DFT results

B2 PdCa was studied in r2SCAN, where its mean atomic volume equals 21.5 Å3/atom.
Within r2SCAN, Heusler MnPd2Ge is found to have a ρ_calc of 9.55 g/cc, a ΔE vs. competing phases of 63 meV per atom, a cohesive energy per atom of 4.25 eV atom⁻¹ and a DOS at the Fermi level of 0.41 per eV per atom.
Within r2SCAN, orthorhombic Sr2Ge (space group Pnma) is found to have a mean atomic volume of 33.6 Å3/atom. Experiment gives it a volume of 33.67 Å³/atom (diffraction).
CuHg2BS4 (space group I-4) was studied in AFQMC on cohesion (with the RPA's size correction), where its AFQMC cohesive energy equals 3.17 eV atom⁻¹ and its ratio of the correlation contribution to the total cohesive energy equals 50 %.
Ca3Ni2O7 (space group Cmc21) was studied in r2SCAN, where its ΔEf equals -2.08 eV atom⁻¹.
the (010) MoHgO4 surface (space group C2/c) was studied in r2SCAN, where its surface formation energy equals 0.36 J/m^2.
Rh2Cr2C (space group R-3m) was studied in r2SCAN, where its maximum local magnetic moment equals 1.02 Bohr magnetons, its net magnetization equals 0.00 T, its absolute value of the spin polarization at EF equals 0.00 % and its magnetic energy difference ΔE = E_other − EFM (lowest-energy other order) equals -38 meV per magnetic atom.
Within HSE06, FeSi-type RuGe is found to have a ΔEf of -0.46 eV atom⁻¹.
Within derived from r2SCAN and from AFQMC on cohesion (with the RPA's size correction), AlSiCN (space group P3m1) is found to have an AFQMC cohesive energy density of 0.59 eV/Å³.
SmMnSi (space group P4/nmm) was studied in r2SCAN (remark: 4f moments left out), where its maximum local magnetic moment equals 3.69 Bohr magnetons, its net magnetization equals 0.00 T, its absolute value of the spin polarization at EF equals 0.00 % and its magnetic energy difference ΔE = E_other − EFM (lowest-energy other order) equals -180 meV per magnetic atom.
Mn5Co3 (space group Cmmm) was studied in r2SCAN, where its ΔEf equals -0.16 eV atom⁻¹.
Within r2SCAN+rVV10, dittmarite-type KMgPO4·H2O is found to have a mean atomic volume of 10.7 Å3/atom. Experiment gives it a volume of 10.95 Å³/atom (224 K, diffraction).
Within r2SCAN, GaFe3Si2 (space group P6/mmm) is found to have a magnetic moment of 0.00 μ_B/atom.
MnPt2Se6 (space group C2/m) was studied in r2SCAN, where its maximum local magnetic moment equals 3.29 Bohr magnetons, its net magnetization equals 0.00 T and its magnetic energy difference ΔE = E_other − EFM (lowest-energy other order) equals -1 meV per magnetic atom.
Within r2SCAN, LiV2N3 (space group P63/mcm) is found to have a shear modulus of 171 GPa and a Young's modulus E of 417 GPa.
Ga2Co3V3 (space group Pn-3m) was studied in PBEsol, where its magnetic moment equals 0.20 μ_B/atom.
Ga2MgTe4 (space group I-4) was studied in HSE06, where its theoretical minimum direct energy gap equals 2.44 eV.
Within r2SCAN, the (10-13) Ni3Sn-type InSc3 surface is found to have a surface formation energy of 1.34 J/m^2.
Within r2SCAN, Al2YN3 (space group Cmc2_1) is found to have a shear modulus of 82 GPa and a Young's modulus E of 214 GPa.
KMn3O6 (space group C2/c) was studied in r2SCAN+U, where its theoretical energy gap equals 1.51 eV.
SnAg2F7 (space group C2/c) was studied in r2SCAN+rVV10 (remark: the magnetic order is undecided), where its magnetic moment equals 0.10 μ_B/atom.
SnHgCu2Te2S2 (space group C2) was studied in r2SCAN+rVV10, where its ρ_calc equals 6.33 g/cc, its ΔE vs. competing phases equals 55 meV per atom and its cohesive energy per atom equals 3.19 eV atom⁻¹.
IrFe3 (space group P-6m2) was studied in r2SCAN, where its magnetic moment equals 0.00 μ_B/atom.
W2AlNiO8 (space group P1) was studied in r2SCAN+U, where its mean atomic volume equals 10.3 Å3/atom.
Within rev-vdW-DF2, BiSbTe3 (space group R3m) is found to have a magnetic moment of 0.00 μ_B/atom.
Within r2SCAN, the (10-11) GaMn6DyGe5 surface (space group P-6m2) is found to have a surface formation energy of 1.26 J/m^2.
Hf3CuGa3 (space group C2/m) was studied in r2SCAN, where its mean atomic volume equals 17.4 Å3/atom.
ErCoAl (space group Amm2) was studied in r2SCAN (remark: 4f moments left out; the magnetic order is undecided), where its maximum local magnetic moment equals 1.67 Bohr magnetons, its net magnetization equals 0.15 T, its absolute value of the spin polarization at EF equals 24 % and its magnetic energy difference ΔE = E_other − EFM (lowest-energy other order) equals -1 meV per magnetic atom. As measured, ErCoAl (MgZn2 type, P63/mmc) has a saturation moment per atom of 2.77 μB.
Within r2SCAN, the (211) Ga2AgTb surface (space group Pnma) is found to have a WF of 3.98 eV.
Within revTPSS, D023 Al3Hf is found to have a magnetic moment of 0.00 μ_B/atom.
Ni2Fe5 (space group C2/m) was studied in r2SCAN, where its shear modulus equals 80 GPa and its Young's modulus E equals 210 GPa.
Within r2SCAN, MgAs2 (space group Pna2_1) is found to have a bulk modulus B of 48 GPa.